DFT results

CoPt8 (I4/mmm, #139) / DFT (r2SCAN) / V/N: 14.9 Å^3/atom
Al3GaSi2O10 (Cm, #8) / DFT (PBEsol) / V/N: 9.5 Å^3/atom
MgZn3Cd2S2Se4 (Cm) / DFT (r2SCAN) / V/N: 24.1 Å^3/atom
Ca6AuAg (I4/mmm, #139) / DFT (PBEsol) / V/N: 31.6 Å^3/atom
BaO6Br2 (C2/c) / MACE-MPA-0 (machine-learned potential) / V/N: 19.6 Å^3/atom [measured: volume 17.99 Å³/atom (diffraction)]
Sc3In2Se6 (C2/m, #12) / SevenNet-0 (machine-learned potential) / V/N: 26.9 Å^3/atom
Ca3Ga2Ge2 (Immm, #71) / MACE-MPA-0 (machine-learned potential) / V/N: 24.3 Å^3/atom
HfBi3 (Cmcm, #63) / PET-OMat-S (machine-learned potential) / V/N: 28.6 Å^3/atom